Computed values

compound & space group & case & functional & remark & result & experiment \\
\hline
ScTiNi & P-62m & - & PBEsol+DMFT & - & long-time d-shell moment in the paramagnet (maximum over sites) 0.184 μB; largest equal-time local magnetic moment of any d shell 1.685 μB; m*/m_band 1.173 & - \\
LiHfNO & Pmmn & - & RPA@r²SCAN & doubtful: it includes the strain energy of another functional's geometry & ΔE_f -2.32 eV per atom & - \\
InCuO & Cmme & at 5 GPa & PBEsol & - & unit-cell edge length a 6.028 Å; b 8.832 Å; lattice parameter c 3.323 Å; crystal density 7.298 g/cm^3; ⟨d_NN⟩ 1.988 Å; shortest center-to-vertex distance in the O coordination polyhedron 1.836 Å & - \\
AlB4Sb3As2 & R3m, No. 160 & - & PBEsol & doubtful: the cell's symmetry or starting geometry may have kept it from a lower structure & electronic DOS in a window of about ±0.2 eV centered on the Fermi energy 0.278 states/eV per atom & - \\
RbLiIrF6 & P312 & - & HSE06 & - & maximum site-projected spin moment 0.760 μB & - \\
ZrTa3C3Si & R3m, No. 160 & - & PBEsol & - & V/N 12.8 A^3/atom & - \\
hexalithium uranate & R-3m, No. 166 & biaxial ε_∥ = +1%, (0001) plane & HSE06 & - & theoretical lowest direct band-gap energy E_dir 4.066 eV & - \\
LuWF6 & Fm-3m & - & r2SCAN & - & electronic DOS in a window of about ±0.2 eV centered on the Fermi energy 1.743 states/eV per atom; c11 250.4 GPa; c12 22.46 GPa; c44 -1.80 GPa & - \\
CoB & Pnma & - & PET-MAD-S 1.6 (machine-learned potential) & - & V/N 7.5 A^3/atom & volume 7.86 Å³/atom (diffraction) \\
In4GaAlAs6 & Cm, No. 8 & - & PET-MAD-S 1.6+D3(BJ) (machine-learned potential) & - & ΔE_f -0.40 eV per atom & - \\
Pb3Sn2HgS6 & C2/m, No. 12 & - & r2SCAN & - & lowest zone-center optical phonon frequency (negative if imaginary) -55.65 1/cm & - \\
cadmium diarsenide & I4122, No. 98 & biaxial ε_∥ = +2%, (110) plane & PBEsol & - & V/N 25.3 A^3/atom & - \\
potassium tetrachloroplumbate(II) & C2/m, No. 12 & - & PBEsol & - & hole eff. mass (directional harmonic avg.) 1.149 m_e; modulus of rigidity (Hill average) 8.30 GPa; aggregate Young's modulus Y (VRH) 21.28 GPa; Poisson's ratio (Voigt–Reuss–Hill average) 0.282; longitudinal wave velocity of the polycrystalline aggregate 2.879 km/s & - \\
Ti2Ag & I4/mmm, No. 139 & - & r²SCAN+rVV10 & - & theoretical E_gap 0.00 eV & - \\
Fe5CoGa2 & Pbam, No. 55 & -1.5% uniaxial strain parallel to [100] & PBEsol+DMFT & - & long-time d-shell moment in the paramagnet (maximum over sites) 1.896 μB; largest equal-time local magnetic moment of any d shell 2.362 μB & - \\
sulfur & P-1, No. 2 & pressurized to 0.5 GPa & r²SCAN+D3(BJ) & - & V/N 25.1 A^3/atom & S (Fddd) at ambient pressure: volume 25.32 Å³/atom (diffraction) \\
ordered Zr0.5Ti0.5Ag4 & C2/m, No. 12 & - & LDA & - & V/N 16.5 A^3/atom & - \\
Co4Ni4N & I4/mmm & +3.6% uniaxial strain along [001] & PBEsol & - & electronic DOS in a window of about ±0.2 eV centered on the Fermi energy 1.375 states/eV per atom; near-E_F spin polarization -60.51 %; maximum site-projected spin moment 1.264 μB; E(ε) − E(0) 9.957 meV atom⁻¹; σ (uniaxial, tension positive) 9.079 GPa & - \\
Pd2Pb & P63/mmc, No. 194 & - & PET-MAD-S 1.6 (machine-learned potential) & - & bulk modulus 112 GPa & - \\
Rb3K2LiP2 & R-3m & - & PBEsol & doubtful & relative permittivity ε_r (electronic contribution, averaged over directions) 6.265; mean long-wavelength refractive index 2.503 & - \\
Ca3Cu2O5 & Immm, No. 71 & biaxial ε_∥ = +0.5%, (010) plane & PBEsol & - & V/N 12.1 A^3/atom & - \\
CdZnGeO4 & P2/m & - & LDA & doubtful: it includes the strain energy of another functional's geometry & ΔE_f -1.70 eV per atom & - \\
AlRuNi2C & P4/mmm & - & PBEsol & without LO-TO splitting & highest-frequency Γ mode without LO–TO splitting 643 1/cm & - \\
In2HfC & P63/mmc, No. 194 & - & BEEF-vdW & - & bulk modulus 92 GPa & - \\
Cu2HgSnSe2S2 & Fmm2, No. 42 & biaxial ε_∥ = -0.8%, (001) plane & SevenNet-0 (machine-learned potential) & - & V/N 23.6 A^3/atom & - \\
RaCrS2 & P4/nmm & - & PBEsol & - & orbital moment m_orb of the most strongly magnetic element -0.022 μB; Poisson's ratio (Voigt–Reuss–Hill average) 0.277; longitudinal wave velocity of the polycrystalline aggregate 4.041 km/s; v_t (polycrystal) 2.245 km/s; elastic Debye temperature θ_D 257.9 K & - \\
K2HgSiTe4 & I-42m, No. 121 & +0.75% uniaxial strain parallel to [001] & r2SCAN & - & E(ε) − E(0) 0.284 meV atom⁻¹; σ (uniaxial, tension positive) 0.383 GPa & - \\
NaCdF3 & R3c, No. 161 & - & PET-MAD-S 1.6 (machine-learned potential) & - & V/N 14.2 A^3/atom & - \\
In2AuSb & Amm2, No. 38 & - & PET-OMat-S (machine-learned potential) & doubtful: it relaxed to a cell whose proportions differ from the given one's by over 8% & ΔE_f -0.12 eV per atom & - \\
Cr4Cu2CN & Pmm2, No. 25 & -1.5% uniaxial strain parallel to [001] & PET-OMat-S (machine-learned potential) & - & V/N 10.7 A^3/atom & - \\
Fe2BiSbO8 & Immm, No. 71 & - & HSE06 & - & theoretical lowest direct band-gap energy E_dir 0.838 eV; maximum site-projected spin moment 2.339 μB & - \\
La2Cu2S5 & P42/m, No. 84 & - & r2SCAN & - & c33 143.8 GPa; c44 15.08 GPa; Poisson's ratio (Voigt–Reuss–Hill average) 0.356; longitudinal wave velocity of the polycrystalline aggregate 4.670 km/s; v_t (polycrystal) 2.208 km/s; elastic Debye temperature θ_D 263.2 K & - \\